With HSE, we obtain for CrVMoO<sub>7</sub> (space group P-1, no. 2) an a-axis lattice constant of 5.524 Å, a cell parameter along the b axis of 6.613 Å and a length of lattice vector c of 7.847 Å. In the lab, it shows a = 5.531, b = 6.585, c = 7.864 Å (high-resolution X-ray powder diffraction, on the paper's own axes).
Calculations on a Re dopant on a Sn site in 2H-SnS2 (1/9 substitution) with r2SCAN+rVV10 yield an a-axis lattice constant of 3.651 Å, a length of lattice vector c of 5.924 Å, an average bond length at the dopant site (6 nearest neighbors) of 2.431 Å and a per-atom volume change ΔV/V<sub>0</sub> of -1.213 %.
Calculations on a Cu-on-Si substitution (Cu<sub>Si</sub>) in Ba<sub>3</sub>SiO<sub>5</sub> (space group I4/mcm, no. 140) (substitution level 1/4) with r²SCAN yield an a-axis lattice constant of 7.292 Å, a length of lattice vector c of 11.37 Å, an average bond length at the dopant site (4 nearest neighbors) of 1.808 Å and a per-atom volume change ΔV/V<sub>0</sub> of 0.643 %.
With r²SCAN, we obtain for a W-on-Ta substitution (W<sub>Ta</sub>) (site 3 of 3) in Ta<sub>3</sub>Nb<sub>5</sub>C<sub>6</sub>Si<sub>2</sub> (space group P3m1, no. 156) (with 16.7% tungsten) an a-axis lattice constant of 3.188 Å, a length of lattice vector c of 22.65 Å, an average bond length at the dopant site (3 nearest neighbors) of 2.153 Å and a per-atom volume change ΔV/V<sub>0</sub> of -0.409 %.
Calculations on a Na-on-Ca substitution (Na<sub>Ca</sub>) in CaNbO<sub>3</sub> (space group R3c, no. 161) (substitution level 1/6) with r²SCAN yield an a-axis lattice constant of 5.589 Å, a length of lattice vector c of 13.64 Å, an average bond length at the dopant site (6 nearest neighbors) of 2.653 Å and a per-atom volume change ΔV/V<sub>0</sub> of -0.862 %.
With r²SCAN, we obtain for B<sub>24</sub>AuSi<sub>7</sub> (space group Cm, no. 8) (near configuration) an a-axis lattice constant of 14.11 Å, a cell parameter along the b axis of 8.438 Å, a length of lattice vector c of 12.41 Å and a shortest Au···Au pair distance d<sub>min</sub> of 2.529 Å.
Calculations on a Sc-on-Pt substitution (Sc<sub>Pt</sub>) in fct CoPt (substitution level 1/16) with GGA-PBEsol yield an a-axis lattice constant of 2.662 Å, a length of lattice vector c of 3.672 Å, an average bond length at the dopant site (12 nearest neighbors) of 2.673 Å and a per-atom volume change ΔV/V<sub>0</sub> of 0.480 %.
Calculations on Mg<sub>2</sub>Pt<sub>6</sub>B (space group Fm-3m, no. 225) with r²SCAN yield an a-axis lattice constant of 8.082 Å, a theoretical density of 15.47 g/cm³, a mean distance to the closest neighbouring atom of 2.254 Å and a mean nearest-neighbor distance d<sub>NN</sub>(Pt) of 2.082 Å.